First-principles data

- Ti2MnFePt4 (Cmmm): hybrid DFT (HSE06) average DOS within approximately ±0.4 eV of the Fermi level 0.336 states/eV per atom, spin polarization ratio near the Fermi energy -14.34 %, maximum zone-centre phonon frequency ω_max of the modelled cell 305.0 cm-1, maximum atom-resolved spin moment 4.317 μ_B, ΔE_mix vs. I4/mmm TiFePt2 and I4/mmm TiMnPt2 3.451 meV per atom
- anti-CdCl2-type Y2C: MS-B86bl average DOS within approximately ±0.4 eV of the Fermi level 0.714 states/eV per atom
- Mn2AlB2 MAB phase (Cmmm): WC average DOS within approximately ±0.4 eV of the Fermi level 0.583 states/eV per atom, spin polarization ratio near the Fermi energy 17.73 %, maximum atom-resolved spin moment 0.406 μ_B [experimental value: ordered moment = 0.71 μB (for Mn, at 1.6 K, by neutron diffraction)]
- BaAl3Si (I4mm): DFT (PBEsol) average DOS within approximately ±0.4 eV of the Fermi level 0.387 states/eV per atom, Hill shear modulus 34.87 GPa, Hill-averaged Young's modulus 87.54 GPa, elastic stiffness coefficient c11 82.54 GPa, elastic stiffness coefficient c12 38.11 GPa, elastic stiffness coefficient c13 51.49 GPa
- ZrTiVO (Immm): DFT (PBEsol) average DOS within approximately ±0.4 eV of the Fermi level 0.839 states/eV per atom, Hill shear modulus 43.82 GPa, Hill-averaged Young's modulus 121.1 GPa, maximum zone-centre phonon frequency ω_max of the modelled cell 531.5 cm-1, ΔE_mix vs. Cmmm ZrTi2O and Cmmm ZrV2O -2.429 meV per atom, Poisson's ratio (Hill) 0.382
- AuAg (Pmma): DFT-LDA average DOS within approximately ±0.4 eV of the Fermi level 0.292 states/eV per atom
- TaNbCo6Al4 (I4/mmm): TM average DOS within approximately ±0.4 eV of the Fermi level 0.545 states/eV per atom, ΔE_mix vs. P4/mmm NbCo3Al2 and P4/mmm TaCo3Al2 -0.017 meV per atom
- V10InGa (C2/m), +2% biaxial strain in the (100) plane: DFT (r2SCAN) average DOS within approximately ±0.4 eV of the Fermi level 0.987 states/eV per atom, elastic strain energy 10.31 meV per atom, mean in-plane stress σ_∥ (positive = tensile) 5.485 GPa